formula & space group & case & functional & remark & result & observed \\
\hline
PdO$_2$F$_2$ & P$\bar{1}$, No. 2 & - & SevenNet-0+D3(BJ) (machine-learned potential) & - & shear modulus (Hill average) 13.03 GPa; Young's modulus (Hill average) 35.21 GPa; Poisson's ratio (Hill average) 0.351 & - \\
C2P2O6S2 & C2/c & at 6 GPa & r2SCAN+D3(BJ) & doubtful: two programs disagree under rVV10 & mean electron mass 1.14 m_e & - \\
CaSnSb2 & I-42d & - & HSE06 hybrid DFT & doubtful: it includes the strain energy of another functional's geometry & energy of formation -0.36 eV/atom & - \\
chalcopyrite silver indium disulfide & - & - & r2SCAN meta-GGA & - & volume 24.6 Å³/atom & volume 24.16 Å³/atom (diffraction) \\
Pb$_4$SnSTe$_4$ & I4/mmm, No. 139 & under uniaxial strain of -2.4% in the [001] direction & r2SCAN meta-GGA & - & volume 32.4 Å³/atom & - \\
Ca$_3$PdCu & P2$_1$/m, No. 11 & - & PET-OMAD-S (machine-learned potential) & - & bulk modulus 38 GPa & - \\
HfTi$_2$PdNi$_3$P$_4$ & Pm, No. 6 & P = 2 GPa & HSE06 hybrid DFT & - & volume 13.9 Å³/atom & - \\
Nb5Rh & C2/m & - & r2SCAN meta-GGA & - & volume 17.2 Å³/atom & - \\
ordered In$_{0.75}$Al$_{0.25}$P$_{0.5}$Sb$_{0.5}$ & P3m1, No. 156 & biaxial ε$_∥$ = -1%, (10$\bar{1}$0) plane & LAK & - & calculated band gap 0.00 eV & - \\
TiGeO$_4$ & Cm, No. 8 & - & GW (G0W0@PBEsol) & - & calculated band gap 4.78 eV & - \\
Zr$_4$BN$_3$ & Pm$\bar{3}$m, No. 221 & P = 8 GPa & AM05 & - & density of states within about 0.2 eV of the Fermi level 0.304 states/eV per atom & - \\
Fe$_9$Co$_2$Pt & P4/mmm, No. 123 & - & PBEsol+DMFT & - & calculated band gap 0.00 eV & - \\
C$_5$H$_4$N$_2$O$_2$ & P2$_1$/m, No. 11 & under uniaxial strain of -3% in the [010] direction & HSE06+D3 & doubtful & hole mass (harmonic mean over directions) 6.484 m_e & - \\
FeBiTe & P21/c & on the lattice of FeSbTe & HSE06 hybrid DFT & - & calculated smallest direct gap 1.005 eV & - \\
Mg$_7$CuO$_8$ & R$\bar{3}$m, No. 166 & - & r2SCAN meta-GGA & - & energy of formation -2.72 eV/atom & - \\
NaScAs$_2$O$_7$ & C2, No. 5 & (001) biaxial strain, ε$_∥$ = +2%, ε$_⊥$ = 0 & HSE06 hybrid DFT & - & mean distance to the nearest neighbour 1.783 Å; shortest distance from As to its first shell of neighbours 1.673 Å; longest distance from As to its first shell of neighbours 1.767 Å & - \\